Simulation summary

According to PET-OMat-S (machine-learned potential), monoclinic Ti₂PtNiSi₄ in Pm (+1% biaxial strain in the (001) plane) has a strain energy of 1.665 meV/atom and a mean biaxial stress (tension positive) of 1.799 GPa. According to SevenNet-0 (machine-learned potential), rhombohedral ordered CsCdI₁.₅Br₁.₅ in R-3m (remark: without LO-TO splitting) has a highest-frequency Γ mode without LO–TO splitting of 147 1/cm. At the DFT-PBE level, trigonal ordered Ga₀.₅Al₀.₅N in P3m1 (P3m1 order with 17% unlike pairs) (remark: doubtful: it includes the strain energy of another functional's geometry) shows an E_rel (reference: P3m1 ordering, 33% unlike pairs) of -0.947 meV/atom. At the DFT-PBE level, LiPZr2O6 in P4/mmm (remark: doubtful: the gap is so narrow that the bands may be crossed or inverted) shows a computed VBM–CBM gap of 0.1 eV. At the DFT-r2SCAN level, rhombohedral YAgOTe in R3m (remark: doubtful: it includes the strain energy of another functional's geometry) shows a heat of formation of -1.6 eV per atom. At the SevenNet-l3i5 (machine-learned potential) level, trigonal HgCd₂SeTe₂ in P3m1 shows a lowest ω_opt(Γ) (< 0 if imaginary) of 21.83 1/cm. According to DFT-PBE, Be2ZnCd3O6 in P1 has a computed direct gap E_g,dir of 0.775 eV. At the DFT-PBEsol level, rhombohedral ordered Mg₀.₅Zn₀.₅SiO₃ in R3 (-3.6% uniaxial strain along [11-20]) shows a m_e* of 0.39 m_e. At the vdW-DF-C09 level, KNbO3 in Pm-3m (remark: doubtful) shows a hole effective mass (harmonic mean over directions) of 1.422 m_e. At the DFT-PBEsol level, tetragonal Sc₂InN₃ in P4/mmm (+3% uniaxial strain along [001]) shows a lowest ω_opt(Γ) (< 0 if imaginary) of 89.14 1/cm. Experiment gives unstrained Ti5Al2C3 (R-3m) a = 3.064, c = 48.23 Å (powder, X-ray diffraction). At the DFT-r2SCAN level, Ti5Al2C3 in R-3m (-1.5% biaxial strain in the (0001) plane) shows a lattice constant a of 3.021 angstrom, a unit-cell parameter c of 48.81 angstrom, a density of 4.253 g/cc, an average nearest-neighbor distance of 2.244 angstrom, a shortest Ti–neighbor distance in the first coordination shell of 2.059 angstrom and a longest Ti–X distance (X = first-shell neighbor) of 2.176 angstrom. At the WC level, cubic LiMgAgSn in F-43m shows a density of states within about 0.2 eV of the Fermi energy of 0.191 states/eV per atom and a Fermi-surface average of v_F of 8.954 10⁵ m/s. According to DFT-PBEsol, monoclinic Ge₅Sn in P2/m (+2.4% biaxial strain in the (001) plane) has a longest Ge–X distance (X = first-shell neighbor) of 2.645 angstrom and a perpendicular strain ε_⊥ along the (001) normal of -1.105 %. At the DFT-PBE level, tetragonal Cd₂MgSSe₂ in I-4m2 shows a density of 4.418 g/cc, an average nearest-neighbor distance of 2.587 angstrom, a lattice constant a of 4.276 angstrom, a unit-cell parameter c of 18.06 angstrom and an average of the 4 shortest interatomic distances from the Mg site of 2.594 angstrom. According to DFT (LDA), orthorhombic ordered SnCdSe₁.₅Te₀.₅ in Pmmm (+1.5% biaxial strain in the (001) plane) has a density of states within about 0.2 eV of the Fermi energy of 0.197 states/eV per atom. At the DFT-PBEsol level, tetragonal ordered Mg₀.₅Cd₀.₅Te in P-4m2 (-1.2% uniaxial strain along [001]) shows an average transverse strain of 0.481 %. At the DFT-r2SCAN level, Ga5AlN6 in P31m shows a lowest ω_opt(Γ) (< 0 if imaginary) of 151.3 1/cm, a direction-averaged optical dielectric constant of 5.178, a long-wavelength index of refraction (isotropic average) of 2.275 and a refractive index difference n_e − n_o of 0.033. At the DFT-PBEsol level, HfNb2N3 in P2/m (at 10 GPa) shows a computed VBM–CBM gap of 0.0 eV. In experiments on unstrained PdZn (P4/mmm), the volume is 14.06 Å³/atom (diffraction). At the rVV10 level, L10 PdZn (-0.8% uniaxial strain along [001]) shows a V/N of 15 A^3/atom. At the DFT-PBE level, hexagonal La₂ZrN₂S₂ in P-6m2 shows a heat of formation of -1.4 eV per atom. At the DFT-PBEsol level, trigonal ordered Hg₀.₅Zn₀.₅S₀.₇₅Se₀.₂₅ in P3m1 (remark: doubtful) shows a unit-cell parameter c of 13.26 angstrom. According to MACE-MPA-0 (machine-learned potential), LiGdOS in P4/nmm (+0.5% biaxial strain in the (001) plane) has a strain energy of 0.444 meV/atom and a mean biaxial stress (tension positive) of 0.866 GPa. According to DFT-PBE, trigonal ordered AlP₀.₅Sb₀.₅ in P3m1 has a V/N of 25 A^3/atom. According to LDA (VWN), CoAl in R-3m (+1% biaxial strain in the (0001) plane) has a total magnetic moment per atom of 0.6 μB/atom.